Crystal & Space group & Case & Functional & Remark & Energy of formation [eV/atom] & experiment \\
\hline
As$_{2}$GaIn & Cm & 44% unlike-species pairs, Cm ordering & PET-MAD-S 1.6+D3(BJ) (machine-learned potential) & - & -0.4 & - \\
14H-CSi & P3m1 & - & DFT-r2SCAN & doubtful: it includes the strain energy of another functional's geometry & -0.4 & CSi (phase not stated): formation enthalpy -15 kcal/mol (298 K) \\
PbCdSe2 & P-6m2 & - & rVV10 & - & -0.3 & - \\
NbSnS3Se & P3m1 & - & DFT (LDA) & doubtful: it includes the strain energy of another functional's geometry & -0.7 & - \\
HfSiO4 & P2 & - & MACE-MPA-0+D3(BJ) (machine-learned potential) & - & -3.2 & HfSiO4 (I41/amd): formation enthalpy -2050 kJ/mol (powder, 298 K, drop solution calorimetry) \\
CFe$_{4}$Hf$_{2}$Sn & P4/mmm & - & DFT-PBEsol & - & 0.3 & - \\
BrMn$_{2}$Sb & R3m & - & MACE-MPA-0 (machine-learned potential) & doubtful: it includes the strain energy of another functional's geometry & 0.1 & - \\
Al$_{2}$BiLaO$_{6}$ & P4$_{2}$/mcm & - & DFT (LDA) & - & -3.1 & - \\